First-principles data

formula & symmetry & case & expt. & theory & remark & average volume per atom [Å^3/atom] \\
\hline
Mg4Zr3TiO12 & P4/mmm & at 2 GPa & - & PET-OMAD-S (machine-learned potential) & - & 12.8 \\
Ag$_3$Pt$_4$Sn & I4/mmm & +2.4% biaxial strain in the (110) plane & - & PBEsol & - & 16.5 \\
palmierite-type strontium orthovanadate & - & -0.75% uniaxial strain along [1-100] & unstrained Sr3V2O8 (R-3m): volume = 14.10 Å³/atom (diffraction) & MACE-MPA-0 (machine-learned potential) & - & 14.7 \\
B20 cobalt monosilicide & P2$_1$3 & - & - & PET-OMAD-S (machine-learned potential) & - & 10.5 \\
CdHgSeTe$_4$Zn$_3$ & Pm & - & - & SevenNet-l3i5 (machine-learned potential) & - & 31.1 \\
KO$_2$Y & R-3m & - & - & PET-OMat-S (machine-learned potential) & - & 16.4 \\
BaSi7P10 & P1 & +1.6% biaxial strain in the (001) plane & - & PET-OMat-S (machine-learned potential) & - & 21.3 \\
Y4Co3Zn & Pmm2 & - & - & MACE-MPA-0 (machine-learned potential) & - & 21.1 \\
Ba2SeH2 & I4/mmm & -1.6% uniaxial strain along [100] & - & PET-MAD-S 1.6 (machine-learned potential) & - & 23.9 \\
As$_2$BiLi$_{12}$P & Imm2 & -1.2% uniaxial strain along [010] & - & PBEsol & - & 16.6 \\
CdS & P63mc & - & CdS (F-43m): volume = 24.81 Å³/atom (diffraction) & HSE06 & - & 25.5 \\
K2PbAs2 & Ibam & - & - & r²SCAN & - & 35.6 \\
GeInPu$_2$ & P4/mmm & - & - & LDA & not the ground state & 21.5 \\
CaPbSn$_2$Te$_4$ & P2/m & - & - & HSE06 & - & 33.1 \\
Al$_8$IrNi$_2$PtRh$_4$ & Imm2 & -3% uniaxial strain along [001] & - & r²SCAN & - & 13.1 \\
ErAlB$_2$O$_6$ & R$\bar{3}$, #148 & - & - & r2SCANh & - & 9.6 \\